| compound | symmetry | case | observed | method | remark | result |
|---|---|---|---|---|---|---|
| In2PAs | I-42d | (110) surface, 8.4 Å film | - | PBE | doubtful: it includes the strain energy of another functional's geometry | specific surface energy 0.5 J m-2 |
| AgCuAl2 | R3m | - | - | vdW-DF | - | density of electronic states g(E) within roughly 0.2 eV on either side of the Fermi level 0.290 states/eV per atom |
| 1T-HfSe2 | P-3m1 | - | - | rev-vdW-DF2 | doubtful: the gap is so narrow that the bands may be inverted | me* 0.39 m_0 |
| GeBi2Te4 | R-3m, rhombohedral | free-standing 2D crystal, 2 monolayers | - | SCAN | - | electron affinity 4.2 eV |
| ordered Sn0.2Si0.8C | I-4, tetragonal | Sn_{C}⁰ center (next to 4 Si), pure-element reservoirs, 40-atom supercell | - | LDA | doubtful: it includes the strain energy of another functional's geometry | ΔEf 5.6 eV |
| Ti2HfCN2 | P-3m1, trigonal | - | - | LDA | - | K0 284 GPa |
| FeNiAs4 | R-3m, rhombohedral | (11-20)-oriented surface, thickness t = 6.1 Å | - | RPBE | doubtful | vacuum work function 4.7 eV |
| SrCaCrReO6 | F-43m, cubic | - | - | PET-OMat-S (machine-learned potential) | - | volume 12 Å^3/atom |
| tetradymite-type Bi2Se2Te | - | free-standing 2D crystal, 3 monolayers | - | RPBE+D3 | - | electron affinity 4.8 eV |
| CdHgZnSe3 | P3m1, trigonal | (11-20)-oriented surface, thickness t = 8.4 Å | - | HSE06 | - | calculated band gap 2.1 eV |
| W2B | I4/mcm | neutral H interstitial, 24-atom cell, W-rich | - | optB88-vdW | doubtful: it includes the strain energy of another functional's geometry | ΔEf 0.9 eV |
| AuPb2 | I4/mcm, tetragonal | - | band gap 0 eV (a metal, no gap) | TPSS | - | calculated band gap 0.0 eV |
| ordered Ga0.2Al0.8As | Imm2, orthorhombic | - | - | PET-OMat-S+D3(BJ) (machine-learned potential) | - | volume 23 Å^3/atom |
| sphalerite-type CdSe | - | - | CdSe (P63mc): volume 28.05 Å³/atom (diffraction) | LDA | - | volume 27 Å^3/atom |
| ZnS | Cm, monoclinic | V_{Zn}⁰ center (site 6 of 7), supercell of 42 atoms | - | WC | doubtful: the moment doesn't fit the electron count, so bands are partly filled on this k-mesh | net spin magnetic moment per cell 0.544 μB; maximum spin magnetic moment on a single atom 0.104 μB |
| WMoGeSi3 | P4mm | (110) surface, 9.2 Å film | - | MACE-MPA-0 (machine-learned potential) | - | specific surface energy 1.8 J m-2 |
| D022 TaPd3 | I4/mmm, tetragonal | (100)-oriented surface, thickness t = 7.9 Å | - | PBE | - | specific surface energy 2.1 J m-2 |
| ordered Ge1.5Si1.5N4 | R3, rhombohedral | V_{Ge}⁰ center, supercell of 28 atoms | - | PBE | - | net spin magnetic moment per cell 4 μB |
| LiCuS | P63/mmc, hexagonal | (11-20)-oriented surface, thickness t = 9.7 Å | - | B3LYP | - | calculated Eg^dir 3.967 eV |
| Mg2ZnO3 | Immm, orthorhombic | (010)-oriented surface, thickness t = 8.6 Å | - | rigid-ion Morse (force field) | - | specific surface energy 1.1 J m-2 |
| In4As3N | P-43m, cubic | - | - | PBE | - | calculated band gap 0.0 eV |
| In2Si2O7 | C2/m | neutral Cu interstitial, 33-atom cell, from the pure elements | - | PBEsol | - | ΔEf 3.3 eV |
| Zn2SSe | P3m1 | neutral Zn vacancy (site 2 of 6), 36-atom cell, from the pure elements | - | PBE | - | ΔEf 3.9 eV |
| ScGa2Al3N6 | Cm, monoclinic | V_{Al}⁰ center (site 1 of 3), pure-element reservoirs, 36-atom supercell | - | PBEsol | - | ΔEf 9.5 eV |
| MgHfB4 | Pmmm, orthorhombic | - | - | PBE | - | density of electronic states g(E) within roughly 0.4 eV on either side of the Fermi level 0.214 states/eV per atom |
| ordered VCl1.5Br1.5 | - | free-standing 2D crystal | - | WC | doubtful | vacuum work function 5.7 eV |
| CaMg2I6 | C2/m | - | - | PBE+D3(BJ) | - | a-axis length 15.55 Å; lattice parameter b 4.215 Å; unit cell dimension c 10.07 Å; mass density 4.425 g/cc; mean NN distance 2.939 Å; conventional unit cell angle β 104.8 deg |
| LaPtSb | F-43m, cubic | Cd_{Sb} center, 1 out of 8 | - | PBEsol | - | substitutional energy 1.8 eV |
| MnP-type RuP | - | (100)-oriented surface, thickness t = 11.0 Å | - | PBEsol | - | specific surface energy 2.5 J m-2 |
| Nb2WV3C3 | R3, rhombohedral | - | - | LDA | doubtful: the average over energy may be far from the value at the Fermi level itself, and can even change the other way | density of electronic states g(E) within roughly 0.4 eV on either side of the Fermi level 0.529 states/eV per atom |
| Li2SbNbO6 | Amm2, orthorhombic | (010)-oriented surface, thickness t = 13.3 Å | - | PBEsol | - | electron affinity 6.0 eV |
| ordered AlP0.25As0.75 | Pmm2, orthorhombic | P_{Al}⁰ center (next to 4 As), supercell of 32 atoms | - | PBE | - | mean outward relaxation of the nearest neighbours around the defect 0.060 Å; maximum displacement of a host atom from its unrelaxed position 0.066 Å |